{"formula": "10H-ZnS", "sg": "P63mc", "case": "started as P63mc (form 1)", "experimental value": "volume 19.76 Å³/atom (10-layer polytype, diffraction)", "xc": "Stillinger-Weber (force field)", "average volume per atom [A^3/atom]": 19.7}
{"formula": "rutile titanium(IV) oxide", "case": "under an applied pressure of 7.5 GPa", "experimental value": "TiO2 (P42/mnm) at ambient pressure: volume 10.41 Å³/atom (diffraction)", "xc": "LDA", "average volume per atom [A^3/atom]": 9.8}